[optB86b-vdW] Ru3Ni2 (space group Cmmm, no. 65): D(E) averaged from about 0.2 eV below to about 0.2 eV above EF = 1.300 states/eV per atom
[HSE06] In3SbTe2 (space group I4/mmm, no. 139): volume per atom = 29.1 A^3/atom
[r2SCAN] Ni2In3 (space group P-3m1, no. 164), +1.6% uniaxial strain along [11-20]: mean transverse strain ε_trans = -0.450 %
[PBEsol] Y3Sc2AlN6 (space group P3m1): Hill-averaged shear modulus GH = 121.1 GPa, aggregate Young's modulus Y (VRH) = 299.8 GPa, C11 = 346.6 GPa, C12 = 123.0 GPa, C13 = 96.21 GPa, C33 = 390.6 GPa
[LDA] KLiI2 (space group Cmcm, no. 63): volume per atom = 34.3 A^3/atom
[LDA (VWN)] EuAg3Ga (space group I4mm, no. 107): D(E) averaged from about 0.2 eV below to about 0.2 eV above EF = 0.953 states/eV per atom, spin polarization near the Fermi level = 52.78 %, largest single-site spin moment (m_max) = 6.715 Bohr magnetons
[r2SCAN+D3(BJ)] ZnGeO3 (space group P-1, no. 2): volume per atom = 13.3 A^3/atom
[r2SCAN] antifluorite Na2Se: volume per atom = 26.0 A^3/atom [expt.: volume 26.31 Å³/atom (diffraction)]
[HSE06+D3] MoW3S12 (space group P4): calculated band-gap energy = 1.76 eV
[DD-RSH-CAM] YScInN3 (space group P3m1), -2.25% biaxial strain in the (10-10) plane: calculated band-gap energy = 2.29 eV
[HSE06+D3(BJ)] Nb2O2IBr3 (space group P1, no. 1): B0 = 37 GPa
[PET-OMAD-S (machine-learned potential)] TaNbN (space group P4/nmm, no. 129): B0 = 231 GPa
[HSE06] Au2InAlSe4 (space group I-4, no. 82): calculated band-gap energy = 0.49 eV
[HSE06] Ti4PdPt3Ge4 (space group P-43m, no. 215): calculated band-gap energy = 1.38 eV
[r2SCAN+SOC] RbCsNa2SeS (space group Imm2): harmonic mean of the directional hole effective masses = 1.235 m₀
[HSE06] CsBaN3O6 (space group R3, no. 146) (remark: doubtful): electron band mass = 7.97 m₀